Computed values

According to r²SCAN, Na₃LiSr₂O₄ (Cm, No. 8) (-1% (100) biaxial strain) has a static ε_r of 11. At the r²SCAN level, BaSr₃CaO₅ (Cm, No. 8) shows a static ε_r of 48. According to PBEsol, KB2AsO6 (R-3) has a static ε_r of 7. At the PBEsol level, HfZrGe₂O₈ (Cm, No. 8) (at a pressure of 10 GPa) shows a static ε_r of 12. According to PBEsol, LuScCu₂O₂S₂ (P4mm, No. 99) has a static ε_r of 32. At the r2SCAN+D3(BJ) level, BaSnSeO₆ (P312, No. 149) shows a static ε_r of 10. At the PBEsol level, SrCP2 (R-3m) (remark: doubtful) shows a static ε_r of 15. According to PBEsol, ceria (CeO2) (Fm-3m) (+1.5% shear strain between [001] and [110]) has a static ε_r of 28. Measurements on unstrained CeO2 (Fm-3m) find a static permittivity of 23 (microwave dielectric resonator). According to r2SCAN+D3(BJ)-ATM, AuAsO₄ (C2/c, No. 15) has a static ε_r of 6. According to r2SCAN+D3(BJ), ScCuS2 (P-421m) (remark: doubtful) has a static ε_r of 21. According to r²SCAN, Ba₂SnO₄ (dibarium stannate) (Pbam, No. 55) has a static ε_r of 15. At the r²SCAN level, Ac₄AsPH₄Br₂ (C2/m, No. 12) shows a static ε_r of 15.